Computed values

Calculations on face-centered cubic palladium with PW91+SOC (remark: doubtful) yield a near-Fermi-level density of states (DOS, window half-width ≈ 0.4 eV) of 1.612 states/eV per atom.

With HSE06, we obtain for beta-tridymite silica (space group P63/mmc, hexagonal) a calculated E_g of 7.1 eV. Experimentally, SiO2 (amorphous, fused silica) has a band gap of 9.0 eV (298 K).

With PBEsol, we obtain for a neutral N monovacancy (VN) (next to 4 Hf and 2 Zr) in ordered Hf0.75Zr0.25N (space group Pm-3m, cubic) (32-atom cell, from the pure elements) an E_form of 3.5 eV.

With PW91, we obtain for O substituting for N (next to 1 Al and 4 Sc) in ScAl2N3 (space group P-3m1) (1 in 18) (remark: doubtful: the moment doesn't fit the electron count, so bands are partly filled on this k-mesh) a calculated largest energy gap near the Fermi level of 1.712 eV and a calculated electronic gap between occupied and empty levels of 0.000 eV.

With PET-OMat-S (machine-learned potential), we obtain for a Br-for-S substitution (BrS) (next to 3 Re) in MoRe3S4Te4 (space group R3m, rhombohedral) (1 in 8) a ΔE_sub of 1.7 eV.

Calculations on Cd2Zn3S4Se (space group R3m) with Stillinger-Weber (force field) (remark: without LO-TO splitting) yield a highest-frequency Γ mode without LO–TO splitting of 449 cm^-1.

Calculations on a sheet of TaSnS3Se (space group Pm) (1 layer) with r²SCAN+rVV10 yield a near-Fermi-level density of states (DOS, window half-width ≈ 0.2 eV) of 0.387 states/eV per atom.

Calculations on a neutral Al monovacancy (VAl) (6-fold site) in θ-alumina (space group C2/m, monoclinic) (30-atom cell, Al-rich) with PBE+D3 (remark: doubtful: it includes the strain energy of another functional's geometry) yield an E_form of 12.4 eV.

With LDA, we obtain for a 2D slab of HfPtS2Te2 (space group Pm, monoclinic) (2 layers) a near-Fermi-level density of states (DOS, window half-width ≈ 0.2 eV) of 0.266 states/eV per atom.

With PBE+D3, we obtain for wurtzite zinc oxide (10-10) (14.2 Å film) an electron affinity of 5.0 eV. Experimentally, it has an electron affinity of 4.6 eV ((10-10) face).

Calculations on ordered Mg0.25Zn0.25Cd0.5O (space group Cmc21, orthorhombic) with PBEsol yield a formation energy of -1.5 eV per atom.

Calculations on AgTcO4 (silver pertechnetate) (space group I41/a, tetragonal) with SevenNet-0 (machine-learned potential) yield a formation energy of -1.1 eV per atom.

With LDA, we obtain for a 2D slab of NbW2S5Se (space group Cm, monoclinic) (1 layer) (remark: doubtful) a work function φ of 5.9 eV.

With PBEsol, we obtain for ordered GaP0.4As0.4Sb0.2 (100) (space group Imm2, orthorhombic) (6.0 Å film) a work function φ of 4.7 eV.

Calculations on ordered Hf0.5Zr0.5 (11-20) (space group P-6m2, hexagonal) (16.1 Å film) with r²SCAN+rVV10 yield a near-Fermi-level density of states (DOS, window half-width ≈ 0.2 eV) of 0.732 states/eV per atom.

With PBEsol, we obtain for In2GaSb2As (100) (space group Imm2, orthorhombic) (8.8 Å film) an electron affinity of 3.9 eV.

With PBE, we obtain for Co2ZrSi2 (100) (space group I4/mmm, tetragonal) (7.4 Å film) (remark: doubtful: it includes the strain energy of another functional's geometry) a surface energy per unit area of 2.6 J/m^2.

Calculations on Zr3GeO8 (space group I-42m, tetragonal) with rigid-ion Morse (force field) yield a mean atomic volume of 11 A^3/atom. Experiment gives it a volume of 10.91 Å³/atom (diffraction).

With PBEsol, we obtain for OsFe2NiB4 (space group Pm) a net magnetic moment μ of 0.3 Bohr magnetons per atom.

Calculations on wurtzite AlSb (space group P63mc) with PET-OMAD-S (machine-learned potential) yield a mean atomic volume of 29 A^3/atom. In the lab, AlSb (F-43m) shows a volume of 28.86 Å³/atom (diffraction).

With r2SCAN, we obtain for a P-for-S substitution (PS) in ordered PbS0.5Te0.5 (space group R-3m, rhombohedral) (1 in 7) (remark: doubtful: it includes the strain energy of another functional's geometry) a ΔE_sub of 1.8 eV.

Calculations on hexagonal tantalum disilicide with PBE yield a mean atomic volume of 15 A^3/atom. Experiment gives it a volume of 14.47 Å³/atom (diffraction).

Calculations on a neutral H interstitial in Co3In2S2 (space group R-3m) (28-atom cell) with PBEsol (remark: doubtful) yield a near-Fermi-level density of states (DOS, window half-width ≈ 0.4 eV) of 0.624 states/eV per atom.

With PBEsol, we obtain for MnFeB2 (100) (space group Pmn21, orthorhombic) (8.9 Å film) a mean NN distance of 1.928 angstrom, a vertical distance between the film's topmost and bottommost nuclei of 7.394 angstrom and a minimum distance between any two atoms of 1.751 angstrom.